DFT results

Q: What does PBE+U give for Rb2FeP2O7 (P-421m)?
A: The largest on-site spin moment is 3.740 Bohr magnetons.

Q: What does r2SCAN give for TiMo2ReS8 (P3m1)?
A: The largest on-site spin moment is 0.520 Bohr magnetons.

Q: What does PBE+U give for BiFe7O12 (Cm)?
A: The largest on-site spin moment is 4.270 Bohr magnetons.

Q: What does PBE+U give for cesium thallium manganese oxide (CsTlMnO₂) (C2/m)?
A: The largest on-site spin moment is 4.480 Bohr magnetons.

Task: estimate the r2SCAN result for Li4Nb3V5O16 (Cm).
Answer: largest on-site spin moment 2.250 Bohr magnetons

Q: What does rSCAN give for strontium cerium tungsten sulfide (Sr₂CeWS₆) (P4/mmm) (remark: doubtful)?
A: The largest on-site spin moment is 0.034 Bohr magnetons.

Q: What does PBE give for scandium nickel arsenide (ScNi₄As₂) (P4₂/mnm)?
A: The largest on-site spin moment is 0.000 Bohr magnetons.

Task: estimate the r2SCAN result for Rb2VCrF8 (P2/c).
Answer: largest on-site spin moment 2.880 Bohr magnetons

Measurements on unstrained Li2NiW2O8 (triclinic, P-1) find an ordered moment of 1.8 μB (for Ni, 1.5 K, neutron powder diffraction).
Q: What does mBJ give for lithium nickel tungsten oxide (Li₂NiW₂O₈) (P1̄) (+2% biaxial strain in the (010) plane, other dimensions held)?
A: The largest on-site spin moment is 1.830 Bohr magnetons.

In the lab, BaMnSb2 (I4/mmm) shows an ordered moment of 3.95 μB (for Mn, at 4 K, by neutron diffraction, on a single crystal).
Q: What does r2SCAN give for barium manganese antimonide (BaMnSb₂) (I4/mmm) (at 8 GPa)?
A: The largest on-site spin moment is 3.995 Bohr magnetons.

Q: What does BLYP give for the Ti-Co-Cu compound Ti₂CoCu (P4/mmm) (remark: doubtful)?
A: The largest on-site spin moment is 0.301 Bohr magnetons.

Q: What does PBEsol give for Cu₂Na₂TeO₆ (C2/m)?
A: The largest on-site spin moment is 0.543 Bohr magnetons.

Q: What does r2SCAN give for lithium vanadium fluoride (LiVF₄) (P2₁/c)?
A: The largest on-site spin moment is 1.880 Bohr magnetons.

Task: estimate the PBE result for barium manganese iridium germanide (Ba₂MnIr₄Ge₄) (Cmcm).
Answer: largest on-site spin moment 4.030 Bohr magnetons

Task: estimate the HSE03 result for a sheet of VMoO5 (+2% uniaxial strain in its plane, at right angles to a shortest lattice vector) (remark: doubtful).
Answer: largest on-site spin moment 0.647 Bohr magnetons

Q: What does r2SCAN give for NiScBO₄ (Pmc2₁)?
A: The largest on-site spin moment is 1.700 Bohr magnetons.

Task: estimate the WC result for VF3 (R-3c).
Answer: largest on-site spin moment 1.858 Bohr magnetons

Task: estimate the PBE+U result for FeNa₂S₂O₈ (C2/c).
Answer: largest on-site spin moment 3.780 Bohr magnetons

Task: estimate the PBE+U result for Ba2V2AgO6 (I4/mmm).
Answer: largest on-site spin moment 2.020 Bohr magnetons

Q: What does PBE0 give for potassium manganese hydride (KMnH₃) (Pm3̄m)?
A: The largest on-site spin moment is 4.348 Bohr magnetons.

Task: estimate the PBE+D2 result for MnCl2 (C2/m).
Answer: largest on-site spin moment 4.336 Bohr magnetons

Task: estimate the PBE+U result for manganese tin oxide (MnSnO₄) (Cmmm).
Answer: largest on-site spin moment 3.198 Bohr magnetons

As measured, unstrained LiFeP2O7 (P21) has an ordered moment of 4.6 μB (for Fe, at 1.5 K).
Task: estimate the PBEsol result for LiFeP2O7 (P21) (-1.5% biaxial strain in the (001) plane).
Answer: largest on-site spin moment 4.070 Bohr magnetons, E(ε) − E(0) 2.266 meV/atom and average in-plane normal stress (+ tensile, − compressive) -1.674 GPa

Task: estimate the r2SCAN result for magnesium chromium manganese oxide (Mg₂Cr₂MnO₈) (Pmn2₁).
Answer: largest on-site spin moment 2.960 Bohr magnetons

Q: What does PBE+U give for rubidium magnesium iron fluoride (Rb₂MgFeF₆) (R3̄m)?
A: The largest on-site spin moment is 3.780 Bohr magnetons.

Task: estimate the PBE+U result for potassium strontium cobalt oxide (KSrCoO₃) (Cmce).
Answer: largest on-site spin moment 2.870 Bohr magnetons

Q: What does PBE give for YFe4As2 (P42/mnm)?
A: The largest on-site spin moment is 1.910 Bohr magnetons.

Q: What does AM05 give for potassium thallium chromium fluoride (KTlCr₂F₆) (Fm3̄m) (+1% biaxial strain in the (001) plane)?
A: The largest on-site spin moment is 3.700 Bohr magnetons, the E(ε) − E(0) is 1.005 meV/atom and the average in-plane normal stress (+ tensile, − compressive) is 1.184 GPa.

Q: What does PBE give for CoCrSi₆As₆ (P2₁)?
A: The largest on-site spin moment is 2.620 Bohr magnetons.

Measurements on NaNiO2 (monoclinic Jahn-Teller distorted layered structure, C2/m) find an ordered moment of 1 μB (powder, for Ni, neutron diffraction).
Task: estimate the r2SCAN result for sodium nickel oxide (NaNiO₂) (P1̄).
Answer: largest on-site spin moment 0.826 Bohr magnetons

Q: What does PBE give for vanadium gallium arsenide (V₅Ga₂As) (Pbam)?
A: The largest on-site spin moment is 0.000 Bohr magnetons.

Q: What does PBE give for sodium nickel chloride (Na₂NiCl₄) (I4₁/amd) (spins alternating (001) planes)?
A: The largest on-site spin moment is 1.456 Bohr magnetons.